Computed values

Task: estimate the DFT-r2SCAN result for Fe9Ge [C2/m] (+2.4% uniaxial strain along [001]).
Answer: net magnetic moment 2.25 μB/atom

Task: estimate the PET-OMAD-S (machine-learned potential) result for Ca2In [P-62m].
Answer: elastic constant C44 20.36 GPa, Poisson's ratio (Hill average) 0.279, longitudinal speed of sound in a polycrystal 3.770 km/s, transverse speed of sound in a polycrystal 2.087 km/s and elastic Debye temperature 218.4 K

Task: estimate the revTPSS result for MgLaYAl [P4/nmm] (remark: doubtful: it includes the strain energy of another functional's geometry).
Answer: energy relative to the F-43m order 21.95 meV/atom

Q: What does DFT-PBEsol give for Ta5W4Mo [P4/mmm]?
A: The volume is 16.5 Å³/atom.

Task: estimate the DFT-HSE06 result for NbW5 [C2/m].
Answer: formation energy -0.05 eV/atom

Q: What does HSE06+D3 give for C8H10N2O6 [P1] (at 1.5 GPa)?
A: The mean electron effective mass is 3.73 m_e.

Q: What does PET-OMat-S (machine-learned potential) give for NaRhS2 [P-3m1]?
A: The elastic constant C44 is 24.81 GPa, the Poisson's ratio (Hill average) is 0.283, the longitudinal speed of sound in a polycrystal is 5.119 km/s, the transverse speed of sound in a polycrystal is 2.814 km/s and the elastic Debye temperature is 355.0 K.

Experimentally, RuOCl2 (Immm) has a = 3.52 Å (on the paper's own axes).
Q: What does r²SCAN+D3(BJ) give for RuOCl2 [Immm] (at 2 GPa)?
A: The lattice constant a is 3.528 Å, the lattice constant b is 3.634 Å, the lattice constant c is 10.80 Å, the density is 4.508 g/cm³, the mean distance to the nearest neighbour is 2.099 Å and the shortest distance from O to its first shell of neighbours is 1.817 Å.

Task: estimate the HSE06+D3(BJ) result for As4Se2S3 [C2/c] (-3.6% uniaxial deformation along [100], cell otherwise fixed).
Answer: calculated smallest direct gap 1.387 eV, hole mass (harmonic mean over directions) 0.378 m_e and median energy of the optical transitions 4.534 eV

Q: What does DFT-r2SCAN give for Cd2Hg3S2Te3 [Cm]?
A: The formation energy is -0.36 eV/atom.

Q: What does DFT-r2SCAN give for Ba2SnSTe2Se [Immm]?
A: The formation energy is -1.38 eV/atom.

Task: estimate the DFT-r2SCAN result for ordered Sn0.5Si1.5GeC [Cm].
Answer: formation energy 0.33 eV/atom